DFT results

- HgMg2Te3 (I-4m2): r2SCAN+rVV10 V/N 33.8 Å³ per atom
- In2SrNa2O5 (Cm): HSE06 theoretical smallest direct gap 3.50 eV, volumetric mass density 5.56 g cm⁻³
- BiAcF6 (Pm-3): r²SCAN ε_inf 3.55, frequency of the lowest-lying optic mode at the zone centre -147 1/cm, highest zone-centre phonon wavenumber with the longitudinal-optical (LO) correction 526 1/cm
- TeO2 (Fdd2): PBE0 theoretical energy band gap 5.23 eV; vs lab value: TeO2 (P41212): band gap = 3.58 eV (powder, 295 K, diffuse reflectance)
- CdCs2P2O7 (C2/c): r²SCAN net magnetization 0.00 μB per atom
- Ga2PdCl6 (Fm-3m): HSE06 theoretical energy band gap 1.62 eV
- Y2CO (R-3m): r²SCAN volumetric mass density 5.57 g cm⁻³, energy above the convex hull of competing phases 8 meV atom⁻¹, cohesive energy Ec 6.62 eV atom⁻¹
- ZnCaK4Se4 (I222): HSE06 theoretical smallest direct gap 3.26 eV
- VTaC2 (R-3m): r²SCAN net magnetization 0.00 μB per atom
- CdGa6Al (Pm): r2SCAN+rVV10 ΔHf 0.06 eV atom⁻¹
- CrLuSe3 (R3c): HSE06 theoretical energy band gap 0.64 eV
- CuSb2 (Pa-3): PBEsol theoretical energy band gap 0.00 eV
- Mg2PoI2 (R-3m): HSE06+D3 theoretical smallest direct gap 2.64 eV, volumetric mass density 5.63 g cm⁻³, energy above the convex hull of competing phases 22 meV atom⁻¹
- CsSbS2 (Cm): r2SCAN+rVV10 volumetric mass density 4.53 g cm⁻³, cohesive energy Ec 3.22 eV atom⁻¹
- BiAg2NaCl6 (C2/m): r2SCAN+rVV10 ΔHf -1.17 eV atom⁻¹
- NaSbSe2 (C2/c), gap: HSE06, wavelength: 589, thickness: 500: r2SCAN with spin-orbit coupling, by independent particles and with the shift to HSE06's gap, at long wavelengths long-wavelength refractive index (IPA + SOC) 3.23, long-wavelength birefringence in the independent-particle approximation with spin-orbit coupling 0.428